formula & space group & case & experiment & theory & remark & result \\
\hline
α-HgI2 & P42/nmc & under biaxial strain of +1.2% in the (001) plane & - & PBE+D3(BJ) & - & minimum optical phonon frequency ω_min at the Γ point (imaginary modes negative) 14.87 cm⁻¹ \\
niobium tungsten sulfide (NbW3S8) & Cm & -1% strain applied along the [010] axis & - & r²SCAN+D3(BJ) & - & a-axis length 11.18 Å; lattice parameter b 6.376 Å; unit-cell edge length c 6.321 Å; D_calc 6.941 g/cm^3; mean nearest-neighbour distance 2.405 Å; min. W–1NN distance 2.400 Å \\
Li7Pb2 & Cmmm & +1.5% uniaxial strain along [100] & - & vdW-DF-C09 & - & DOS near EF (about ±0.4 eV) 0.204 states/eV per atom \\
SnGeSi10 & Cm & under biaxial strain of -2% in the (100) plane & - & DFT-PBEsol & doubtful: the gap is so narrow that the bands may be inverted & electron effective mass 0.30 m_e \\
B3N2As & C2/m & in the unit cell of B3N2P & - & rev-vdW-DF2 & - & DOS near EF (about ±0.4 eV) 0.159 states/eV per atom \\
cuprite-type Ag2O & - & under biaxial strain of -1.6% in the (001) plane & unstrained Ag2O (Pn-3m): volume 17.98 Å³/atom (diffraction) & DFT-PBEsol & - & volume 17.4 Å3/atom \\
sodium bismuth sulfide (NaBiS2) & I41/amd & - & NaBiS2 (alloy, Fm-3m): band gap 1.4 eV (nanostructure, optical absorption) & HSE06+D3(BJ) & - & computed band-gap energy 1.22 eV \\
sillimanite (Al2SiO5) & Pnma & - & volume 10.38 Å³/atom (298 K, diffraction) & MACE-MPA-0 (machine-learned potential) & - & volume 10.7 Å3/atom \\
Ca2ZrTiO6 & Amm2 & - & - & DFT-PBEsol & - & formation energy per atom -3.21 eV per atom \\
CuSbTe2 & R3m & - & - & AM05 & - & computed band-gap energy 0.00 eV \\
Ru-Co compound Ru4Co & R-3m & - & - & PET-OMat-S (machine-learned potential) & - & G_Hill 150.0 GPa; Hill-averaged Young's modulus 376.3 GPa; elastic constant C11 496.6 GPa; elastic constant C12 159.1 GPa; elastic constant C13 114.8 GPa; elastic constant C33 523.2 GPa \\
TlInNP & R3m & - & - & PBE+D3(BJ) & doubtful: it includes the strain energy of another functional's geometry & formation energy per atom 0.38 eV per atom \\
lanthanum iridium germanide (LaIrGe3) & I4mm & under biaxial strain of +1% in the (001) plane & - & MACE-MPA-0 (machine-learned potential) & - & E_strain 2.491 meV/atom; average in-plane normal stress (+ tensile, − compressive) 1.937 GPa \\
magnesium gadolinium germanide (MgGd2Ge2) & P4/mbm & under biaxial strain of +0.5% in the (100) plane & - & DFT-PBEsol & - & net magnetic moment μ 2.83 μ_B/atom \\
WSSe & - & 2D form, uniaxially strained by +4% along a shortest lattice vector, transverse dimensions unchanged & - & GLLB-SC & - & electron effective mass 0.28 m_e \\
CoNiGeSi & P21 & under biaxial strain of +1% in the (001) plane & - & revPBE & - & DOS near EF (about ±0.2 eV) 0.495 states/eV per atom \\